crystal  symmetry  system  method  remark  result  lab value
TiMo2TaSi4  Pmm2  +1.5% uniaxial strain along [010]  PET-OMAD-S (machine-learned potential)  -  strain energy per atom 2.183 meV per atom; uniaxial stress (tension positive) 3.403 GPa  -
ordered Mg$_{0.5}$Cd$_{0.5}$Te  P$\bar{4}$m2  at 1 GPa  LDA  -  calculated minimum direct band gap 1.304 eV  -
K$_2$MgZnAu$_2$Se$_4$  C222  -  r²SCAN  -  calculated density 5.389 g cm⁻³; average nearest-neighbor distance ⟨d$_{NN}$⟩ 2.674 Å; cell parameter a 6.272 Å; b 13.79 Å; c 6.253 Å; average bond length from Mg to its 4 closest atoms 2.601 Å  -
Ni$_8$Al$_3$B  P422  -  MACE-MPA-0 (machine-learned potential)  -  second-order elastic constant C$_{44}$ 12.36 GPa; Poisson's ratio (Hill) 0.421; longitudinal sound velocity v$_l$ (polycrystalline) 5.307 km s⁻¹; isotropic aggregate V$_S$ 1.963 km s⁻¹; Debye characteristic temperature from elastic data 293.9 K  -
Gd$_3$Cu$_2$AgO$_6$  C2/m  -  GGA-PBEsol  doubtful  electron effective mass m* 2.13 m_e  -
MnFe$_2$Co$_3$  P4/mmm  -  GGA-PBEsol  -  net magnetic moment μ 2.26 μ_B/atom  -
LiBiSSe  R3m  -  r²SCAN  without LO-TO splitting  highest optical phonon frequency at Γ 250 cm⁻¹  -
chalcopyrite silver thiogallate  -  -  rVV10  -  calculated minimum direct band gap 0.977 eV  band gap = 2.7 eV (77 K, photoluminescence excitation)
Ag$_3$AlB$_8$  P6/mmm  on the lattice of Mg3AlB8  LDA  -  electronic DOS in a window of about ±0.4 eV centered on the Fermi energy 0.242 states/eV per atom  -
molybdenum trisulfide (MoS$_3$)  Imma  -1% biaxial strain in the (001) plane  LDA  -  electronic DOS in a window of about ±0.2 eV centered on the Fermi energy 0.730 states/eV per atom  -
orthorhombic nickel monosilicide  Pnma  +2% biaxial strain in the (100) plane  LDA  -  electronic DOS in a window of about ±0.2 eV centered on the Fermi energy 0.257 states/eV per atom; average in-plane stress (tensile positive) 5.443 GPa  -
Mg$_2$SnGeO$_6$  R3  -  GGA-PBEsol  -  formation energy per atom -2.18 eV per atom  -
ordered Cs$_{0.75}$Rb$_{0.25}$Br  Cmmm  -  revTPSS  doubtful: it includes the strain energy of another functional's geometry  formation energy per atom -1.91 eV per atom  -
Cs$_2$YLuS$_4$  P$\bar{3}$m1  -  GGA-PBEsol  -  lowest optical phonon frequency at Γ (imaginary shown as negative) 40.29 cm⁻¹; relative permittivity ε$_r$ (electronic contribution, averaged over directions) 5.342; zero-frequency electronic refractive index (directional average) 2.311; double refraction (n$_e$ − n$_o$) -0.138  -
GaB3As2BiSb  Cm  -  HSE06  -  mean atomic volume 18.7 A^3/atom  -
Al2NP  R3m  on the lattice of Ga2NP  GGA-PBEsol  -  lowest optical phonon frequency at Γ (imaginary shown as negative) 79.47 cm⁻¹  -